Computed values

CaAc2Si2 (P4/mbm) | r2SCAN | distance between nearest silicon atoms 2.45 Å | minimum Ca–Si interatomic distance 3.25 Å | minimum Ac–Si interatomic distance 3.35 Å
Ba8AsP3Br4 (R-3m) | r²SCAN+rVV10 | electron effective mass in the ab plane 0.47 m0 | electron effective mass along [001] 0.48 m0
inverse Heusler Fe2NiSi | r²SCAN+SOC | spin magnetization 1.41 T; vs lab value: saturation moment per atom = 1.025 μB (inverse Heusler, Hg2CuTi type, SQUID magnetometry)
Sr2MgN2 (Ibam) | r2SCAN | minimum Mg–N interatomic distance 2.16 Å | minimum Sr–N interatomic distance 2.56 Å
CsBeP (P4/nmm) | r²SCAN+rVV10 | reflectance (λ = 450 nm) 19 % | reflectance (λ = 550 nm) 19 % | reflectance (λ = 633 nm) 15 % | reflectance (λ = 650 nm) 15 %
YbCoGe2 (Cmcm) | r2SCAN | G-modulus 33.4 GPa | Young's modulus (Y) 90.3 GPa | Poisson coefficient 0.35 | calculated density 8.94 g/cm³ | hydrostatic bulk modulus 98.9 GPa | elastic anisotropy index Aᵁ 0.70
Ca8Zn2P (C2/m) | r2SCAN | magnetization 0.027 T | DOS spin polarization at EF -9 %
B33 HfNi (Cmcm) | r2SCAN | elastic constant C11 215 GPa | elastic constant C12 113 GPa | elastic constant C13 139 GPa | elastic constant C22 243 GPa | elastic constant C23 136 GPa | elastic constant C33 231 GPa
Cu3Zn(P2O7)2 (P21/c) | HSE06 | calculated direct band gap 3.93 eV
Mg4TiPt5 (P4/mmm) | r2SCAN | unscreened Drude plasma energy 5.36 eV | smallest eigenvalue of the unscreened plasma frequency tensor 5.01 eV | lowest bulk plasmon energy 16.22 eV | LSPR quality factor −ε′/ε″ (λ = 633 nm) 0.56 | opaque-surface solar absorptance α_sol 32 % | luminous transmittance of a 10 nm thick film 27 %
Sr2NiPd4Ga3 (P-4m2) | r2SCAN | volume-normalized absorption cross section of a small nanosphere in water (400–700 nm) 26 μm²/μm³ | volume-normalized absorption cross section of a small nanosphere in water (700–1350 nm) 5.2 μm²/μm³
La5Mo2O12 (P1) | HSE06 | calculated band gap Eg 1.70 eV